DFT results

[r²SCAN] Cd₂AuAlS₄ in #42: volume = 23.4 Å^3/atom
[r²SCAN] Na₅Hf₂F₁₃ in #12: volume = 13.1 Å^3/atom; vs measured: volume 13.40 Å³/atom (293 K, diffraction)
[r²SCANh] BaCa23Sn4O32 in Cmmm: volume = 14.6 Å^3/atom
[r²SCAN] LiZrPd₆ in #123: volume = 15.3 Å^3/atom
[r²SCAN] Ba₂Co₃O₈ in #166: volume = 13.2 Å^3/atom
[r²SCAN] ZrTa₂C in #65: volume = 16.3 Å^3/atom
[r²SCAN] La₂PdGa₇ in #99: volume = 20.1 Å^3/atom
[r²SCAN] Bi₁₂In₃AlO₂₈ in #5, non-spin-polarized: volume = 14.3 Å^3/atom
[r²SCAN] Zn₁₅PdO₁₆ in #1: volume = 12.0 Å^3/atom
[r²SCAN] ScTa(PO4)2(SO4) in Cc: volume = 14.6 Å^3/atom
[r²SCAN] K₂NiP₂ in #63: volume = 24.4 Å^3/atom; vs measured: volume 24.76 Å³/atom (diffraction)
[HSE06] PbIn₂O₅ in #62: volume = 13.4 Å^3/atom
[r²SCANh] Na₄TeO₅ in #2: volume = 12.0 Å^3/atom; vs measured: volume 11.88 Å³/atom (diffraction)
[r²SCAN] MnGe₂Se₄ in #40: volume = 25.2 Å^3/atom
[r²SCAN] Zr₅PdSb₃ in #193: volume = 21.2 Å^3/atom
[r²SCAN] TiNi₄Ga₃ in #229: volume = 12.2 Å^3/atom
[r²SCAN] AgTaS₃ in #63: volume = 18.6 Å^3/atom; vs measured: volume 18.39 Å³/atom (diffraction)
[r²SCAN] In₄SnS₄ in #205: volume = 27.4 Å^3/atom
[r²SCAN+rVV10] Y₇HgS₅ in #63: volume = 22.8 Å^3/atom
[r²SCAN] Rb₂MgWO₂(PO₄)₂ in #1: volume = 14.6 Å^3/atom
[r²SCAN] HfTi₂P in #63: volume = 16.6 Å^3/atom
[r²SCAN] Ni₁₅O₁₆ in #12: volume = 9.2 Å^3/atom
[r²SCAN+rVV10] Cu₄Zn₃Ga₂ in #166: volume = 13.4 Å^3/atom
[r²SCAN+rVV10] MgAl2O4 spinel in Fd-3m: volume = 9.4 Å^3/atom; vs measured: volume 9.42 Å³/atom (diffraction)